First-principles data

With PBEsol, we obtain for Li2O (Pn-3m) a V/N of 11.9 A^3/atom. Experiment gives Li2O (Fm-3m) a volume of 8.26 Å³/atom (diffraction). With r2SCAN, we obtain for C15 Mg2La a V/N of 28.2 A^3/atom. In the lab, it shows a volume of 28.14 Å³/atom (diffraction). Calculations on Cd5ZnS3Se3 (P3m1) with PBE+D4 yield a V/N of 26.2 A^3/atom. Calculations on Pb1 Pt6 Sb1 (P4/mmm) (uniaxial strain ε = +1.5% along [110]) with RPBE yield a V/N of 17.8 A^3/atom.